Formula & Space group & Case & Theory & Remark & Result & measured \\
\hline
Sr2TiSnO6 & I4/m & -4.5% biaxial strain in the (100) plane, other dimensions held & rigid-ion Morse (force field) & doubtful & strain-induced change in total energy 71.59 meV atom⁻¹; mean biaxial stress (tension positive) -22.44 GPa & - \\
ferroelectric LiTaO3 & R3c & +1.6% uniaxial strain along [0001], other dimensions held & HSE06@PBE & - & theoretical electronic band gap 5.64 eV & unstrained LiTaO3 (R3c): band gap 4.5 eV (UV absorption edge) \\
In$_{7}$P$_{5}$As$_{2}$ & Imm2 & Imm2 ordering, 43% unlike pairs & PBE+D3 & - & total energy minus that of the Imm2 configuration in which 29% of pairs are unlike 0.065 meV atom⁻¹ & - \\
In2GaP3 & Imm2 & - & GW (G0W0@PBE) & - & theoretical electronic band gap 1.56 eV & - \\
O3-NaCoO$_{2}$ & - & uniaxial strain ∥ [0001]: -3% & DFT-PBEsol & - & volume per atom 9.1 Å³/atom & - \\
CrI$_{3}$ & - & 2D sheet & DFT (r2SCAN) & - & softest optical mode frequency at q = 0 (negative if unstable) 49.75 cm⁻¹ & - \\
La$_{2}$NiZrO$_{6}$ & P4/mmm & - & DFT-PBEsol & - & crystal density 6.844 g cm⁻³; mean distance to the closest neighbouring atom 2.097 Å; unit-cell edge length a 4.006 Å; c lattice constant 7.918 Å; average Zr-site bond length (6 nearest neighbors) 2.019 Å & - \\
CaH12O6Br2 & P321 & +1% uniaxial strain along [0001] & DFT-PBEsol & - & unit-cell edge length a 7.989 Å; c lattice constant 3.960 Å; crystal density 2.336 g cm⁻³; mean distance to the closest neighbouring atom 1.183 Å; smallest first-neighbour distance of calcium 2.419 Å; maximum first-shell Ca–neighbour separation r$_{max}$ 2.573 Å & unstrained CaH12O6Br2 (P321): a = 8.164, c = 4.016 Å (single crystal, X-ray diffraction); unstrained CaH12O6Br2 (hexagonal, P321): density 2.295 g/cm³ (298 K) \\
AuCu$_{2}$ & I4/mmm & uniaxial strain ∥ [110]: +1% & DFT-PBEsol & - & unit-cell edge length a 3.067 Å; crystal density 13.47 g cm⁻³; mean distance to the closest neighbouring atom 2.538 Å; smallest first-neighbour distance of copper 2.488 Å; mean strain normal to the load axis -0.337 % & - \\
MnFeCo$_{3}$Ni$_{3}$ & P-4m2 & under biaxial strain of +3.6% in the (001) plane, other dimensions fixed & DFT-PBEsol & doubtful & electron spin polarization in an energy window around E$_{F}$ -26.49 %; strain-induced change in total energy 32.85 meV atom⁻¹ & - \\
rock-salt PbSe & - & - & r²SCAN+rVV10 & without LO-TO splitting & maximum zone-center phonon frequency (no LO-TO splitting) 53 cm⁻¹ & zone-centre TO phonon 44 cm⁻¹ (NaCl type, 77 K) \\
Mg$_{3}$ZnO$_{4}$ & P4/mmm & uniaxial strain ∥ [001]: -1.2% & DFT-PBE & without LO-TO splitting & maximum zone-center phonon frequency (no LO-TO splitting) 606 cm⁻¹ & - \\
InGa$_{3}$Te$_{4}$ & P3m1 & under biaxial strain of +2% in the (0001) plane, other dimensions fixed & PBE+D3(BJ) & - & strain-induced change in total energy 5.957 meV atom⁻¹; mean biaxial stress (tension positive) 1.535 GPa & - \\
InBN$_{2}$ & P-6m2 & - & rev-vdW-DF2 & without LO-TO splitting & maximum zone-center phonon frequency (no LO-TO splitting) 884 cm⁻¹ & - \\
Pb$_{4}$MnS$_{2}$Te$_{3}$ & C2/m & under biaxial strain of +3% in the (001) plane, other dimensions fixed & DFT-PBE & - & total magnetic moment per atom 0.50 μ_B/atom & - \\
Fe$_{3}$Co$_{2}$Pd & P4/mmm & - & DFT-PBEsol & - & electronic density of states near the Fermi level (within about 0.2 eV) 0.652 states/eV per atom; electron spin polarization in an energy window around E$_{F}$ -55.75 %; largest local magnetic moment (spin contribution) 2.842 μB & - \\
orthorhombic Mo$_{2}$C & - & uniaxial strain ∥ [100]: +1.5% & DFT-PBE & - & electronic density of states near the Fermi level (within about 0.4 eV) 0.607 states/eV per atom; strain-induced change in total energy 2.445 meV atom⁻¹; uniaxial stress (tension positive) 4.379 GPa & - \\
MnFe$_{2}$ & C2/m & uniaxial strain ∥ [100]: -2.25% & revPBE & doubtful & electronic density of states near the Fermi level (within about 0.4 eV) 1.071 states/eV per atom; largest local magnetic moment (spin contribution) 1.453 μB & - \\
LaGe & Pnma & fixed LaSi cell & DFT-PBEsol & - & electronic density of states near the Fermi level (within about 0.2 eV) 0.820 states/eV per atom & - \\
Pb$_{2}$TiSnO$_{6}$ & Pmm2 & - & MACE-MPA-0 (machine-learned potential) & - & volume per atom 13.7 Å³/atom & - \\
MgO & Fm-3m & - & PBE+D3 & - & volume per atom 9.4 Å³/atom & volume 9.31 Å³/atom (296 K, diffraction) \\
K$_{2}$NiV$_{2}$O$_{7}$ & P2 & - & PBE+U & - & total magnetic moment per atom 0.17 μ_B/atom & - \\
Ta$_{2}$NbWO$_{8}$ & Imm2 & biaxially strained by -1.6% in the (001) plane & PET-MAD-S 1.6 (machine-learned potential) & - & strain-induced change in total energy 7.598 meV atom⁻¹; mean biaxial stress (tension positive) -6.619 GPa & - \\
BaCa3Mn4F16 & Cm & - & DFT (r2SCAN) & - & total magnetic moment per atom 0.00 μ_B/atom & - \\
wurtzite InAs & P63mc & +1% uniaxial strain along [1-100] & DFT-PBE & - & softest optical mode frequency at q = 0 (negative if unstable) 38.52 cm⁻¹ & - \\
VAlO$_{3}$ & R32 & - & DFT-PBE & - & electronic density of states near the Fermi level (within about 0.2 eV) 0.508 states/eV per atom; electron spin polarization in an energy window around E$_{F}$ 100 %; largest local magnetic moment (spin contribution) 2.145 μB & - \\
NiPt & R-3m & - & DFT-PBEsol & - & volume per atom 13.0 Å³/atom & - \\
Ir$_{4}$SiGe & P-6m2 & - & DFT-PBEsol & - & crystal density 17.31 g cm⁻³; mean distance to the closest neighbouring atom 2.511 Å; unit-cell edge length a 4.196 Å; c lattice constant 5.470 Å; mean distance between the Ir site and its first-shell neighbors 2.713 Å & - \\
LaBr$_{2}$ & - & 2D sheet, biaxial in-plane strain ε = +2% & MACE-MPA-0 (machine-learned potential) & - & strain-induced change in total energy 3.989 meV atom⁻¹; mean normal membrane stress (tension positive) 0.637 N/m & - \\
H$_{2}$NbBiO$_{6}$ & R-3 & - & HSE06@PBE & - & theoretical electronic band gap 2.42 eV & - \\
LiV$_{2}$O$_{4}$ & Fd-3m & - & DFT (r2SCAN) & - & electronic density of states near the Fermi level (within about 0.4 eV) 0.346 states/eV per atom; electron spin polarization in an energy window around E$_{F}$ 94.60 %; largest local magnetic moment (spin contribution) 1.420 μB & - \\
Cu$_{2}$SSe & P3m1 & pressure: 15 GPa & DFT-PBE & - & unit-cell edge length a 3.704 Å; c lattice constant 16.27 Å; crystal density 6.139 g cm⁻³; mean distance to the closest neighbouring atom 2.209 Å; smallest first-neighbour distance of copper 2.175 Å; maximum first-shell Cu–neighbour separation r$_{max}$ 2.295 Å & - \\